HSEsol gives Ga3Al5PAs7 [Pm] (+0.8% uniaxial strain along [001]) a calculated VBM–CBM gap of 1.81 eV.
DFT-r2SCAN gives O4 Sr1 W1 [P2/c] (+3% strain applied along the [001] axis) a hole effective mass (harmonic mean over directions) of 1.993 m_0.
rVV10 gives C12H18Cd2Cl4N6Se2 [P-1] (remark: doubtful) a me* of 2.88 m_0.
HISS gives Co3 Fe2 Ni2 Pd1 [Cmmm] a density of electronic states g(E) within roughly 0.2 eV on either side of the Fermi level of 0.227 states/eV per atom, a spin polarization ratio near the Fermi energy of -32.87 % and a maximum spin magnetic moment on a single atom of 3.308 Bohr magnetons.
SCAN+rVV10 gives Ca7 In3 O2 [Cmmm] a calculated VBM–CBM gap of 0.00 eV.
TM gives Al5 Ni4 Ti1 [P4/mmm] (ε_biax = +1% in the (001) plane) a calculated VBM–CBM gap of 0.00 eV.
DFT-HSE06 predicts that Cu1 Nb1 O3 [P2_1/c] has a calculated VBM–CBM gap of 1.83 eV. Experiment gives Cu1 Nb1 O3 (C2/m) a band gap of 2.0 eV.
DFT-PBEsol gives Ir2 Mo1 [P6/mmm] a formation energy of -0.09 eV per atom.
HSEsol gives TiRh [P4/mmm] (+2% biaxial strain in the (001) plane) a calculated VBM–CBM gap of 0.00 eV. As measured, unstrained TiRh (phase not stated) has a band gap of 0 eV (a metal, no gap).
DFT-PBEsol gives Co1 Cu1 Ru1 Ti3 [I4/mmm] (ε_biax = +1.5% in the (001) plane) a density of electronic states g(E) within roughly 0.4 eV on either side of the Fermi level of 0.941 states/eV per atom, a spin polarization ratio near the Fermi energy of 10.21 %, a maximum spin magnetic moment on a single atom of 0.727 Bohr magnetons, an elastic strain energy of 3.450 meV per atom and a mean in-plane stress σ∥ (positive = tensile) of 3.012 GPa.
DFT-r2SCAN predicts that Mn1 S2 [Fd-3m] has a V/N of 18.6 Å³ per atom. As measured, Mn1 S2 (Pa-3) has a volume of 18.76 Å³/atom (diffraction).
PET-OMat-S (machine-learned potential) gives Mo4 Nb5 [P-3m1] a V/N of 17.1 Å³ per atom.
PBE0 predicts that Cu1 O3 Si1 [Pmma] (remark: not the ground state) has a calculated VBM–CBM gap of 4.53 eV. In the lab, Cu1 O3 Si1 (dehydrated dioptase, R-3) shows a band gap of 3.52 eV (powder, 300 K, UV-VIS reflectance).
DFT-HSE06 gives O2 Zr1 [Pca2_1] a calculated VBM–CBM gap of 5.55 eV. As measured, O2 Zr1 (phase not stated) has a band gap of 5.7 eV (approximate).
r2SCAN+rVV10 gives RhCu11 [C2/m] a V/N of 11.5 Å³ per atom.
DFT-PBEsol predicts that Cu1 La2 Sn6 [Amm2] (ε_biax = +1% in the (001) plane) has a density of electronic states g(E) within roughly 0.2 eV on either side of the Fermi level of 0.275 states/eV per atom, an elastic strain energy of 2.031 meV per atom and a mean in-plane stress σ∥ (positive = tensile) of 1.262 GPa.
PET-OMAD-S (machine-learned potential) predicts that Ta2Nb2CN [P3m1] (remark: without LO-TO splitting) has a highest phonon wavenumber at q = 0 (without LO–TO splitting) of 648 cm^-1.
DFT-PBEsol predicts that As1 Hg1 In1 Se1 [R3m] has a lowest Γ-point phonon frequency excluding acoustic modes (imaginary reported as negative) of 27.58 cm^-1, a reflectance (589 nm) of 39.29 %, a 589 nm refractive index of 3.397, a k at 589 nm of 1.746, a 193 nm refractive index of 1.488 and a k at 193 nm of 2.079.
DFT-HSE06 gives yavapaiite-type SrGeP2O8 [C2/m] (ε_biax = +2.4% in the (001) plane) a photon energy at which the absorption coefficient reaches 10 μm⁻¹ of 7.189 eV, a reflectance (589 nm) of 5.792 %, a 589 nm refractive index of 1.634, a k at 589 nm of 0.000, a 193 nm refractive index of 1.835 and a k at 193 nm of 0.005.
SCAN predicts that Cu1 Lu5 S2 Se6 [R3m] has a calculated VBM–CBM gap of 1.35 eV.
SevenNet-0 (machine-learned potential) gives Al3 Au1 Ni2 Y3 [P-62m] (remark: without LO-TO splitting) a highest phonon wavenumber at q = 0 (without LO–TO splitting) of 271 cm^-1.
GW (G0W0@HSE06) predicts that In2 Mg1 Se2 Te2 [C2] (ε_biax = -1.2% in the (001) plane) has a calculated VBM–CBM gap of 2.30 eV.
HSE06+D3(BJ) predicts that Te8 Ti1 V3 [R-3m] (all spins aligned parallel) has a density of electronic states g(E) within roughly 0.4 eV on either side of the Fermi level of 0.310 states/eV per atom, a spin polarization ratio near the Fermi energy of 35.51 % and a maximum spin magnetic moment on a single atom of 1.811 Bohr magnetons.
DFT-PBEsol predicts that Cu3 In2 Sb3 Sn1 [Cm] (-1.5% strain applied along the [010] axis) has a σ (uniaxial, tension positive) of -0.328 GPa.
PET-OMat-S (machine-learned potential) gives Al1 Cr3 Pt12 [P4/mmm] a B0 of 204 GPa.
N12-SX predicts that Ga3 In3 P1 Sb5 [Pmm2] (ε_biax = -1.2% in the (001) plane) has a calculated VBM–CBM gap of 0.00 eV.
DFT-HSE06 predicts that Au4 Fe1 Mn1 Pd3 [P1] has a magnetization M of 0.94 μB per atom.
AM05 gives Mo1 Ni1 Ru1 W1 [Pmm2] (-0.8% strain applied along the [010] axis) a density of electronic states g(E) within roughly 0.2 eV on either side of the Fermi level of 0.936 states/eV per atom, an average band velocity magnitude at EF of 3.443 10⁵ m/s, an elastic strain energy of 1.087 meV per atom and a σ (uniaxial, tension positive) of -3.324 GPa.
N12-SX predicts that Nb2MoO8 [Cmm2] has a calculated VBM–CBM gap of 2.84 eV.
PBEsol+DMFT predicts that Nb1 S2 [P6_3/mmc] has a largest persistent d-electron local moment in the paramagnet of 0.255 Bohr magnetons, a largest instantaneous d-shell moment m_inst of 1.694 Bohr magnetons and a mass enhancement m*/m of 1.142.
WC gives MoNb2C [Cmcm] a density of electronic states g(E) within roughly 0.2 eV on either side of the Fermi level of 0.686 states/eV per atom.
DFT-PBEsol gives Cd1 Li2 Si1 [F-43m] (remark: without LO-TO splitting) a highest phonon wavenumber at q = 0 (without LO–TO splitting) of 347 cm^-1.